DFT results

monoclinic Ti$_{3}$GeO$_{7}$ (P2$_{1}$/m)
functional: HSE06 hybrid DFT
calculated electronic band gap: 3.0 eV

rhombohedral LuSc$_{16}$In$_{15}$O$_{48}$ (R3)
functional: r²SCANh
calculated electronic band gap: 4.8 eV

orthorhombic Cs$_{2}$Se$_{2}$ (Pbam)
functional: HSE06 with spin-orbit coupling
calculated electronic band gap: 2.2 eV

delafossite AgFeO$_{2}$ (R-3m)
functional: r²SCANh
calculated electronic band gap: 2.0 eV
expt.: optical gap = 1.82 eV (3-layer polytype, powder, diffuse reflectance)

monoclinic Al$_{10}$Ge$_{2}$O$_{19}$ (Pm)
functional: DD-r²SCANH with spin-orbit coupling
calculated electronic band gap: 6.6 eV

triclinic LiMg6In8RuF40 (P-1)
functional: r2SCAN meta-GGA
calculated electronic band gap: 1.0 eV

YSc2N3 (P-3m1)
functional: G0W0 with spin-orbit coupling
calculated electronic band gap: 1.1 eV

K-phase YSiO$_{2}$N (C2/c)
functional: HSE06 hybrid DFT
calculated electronic band gap: 5.8 eV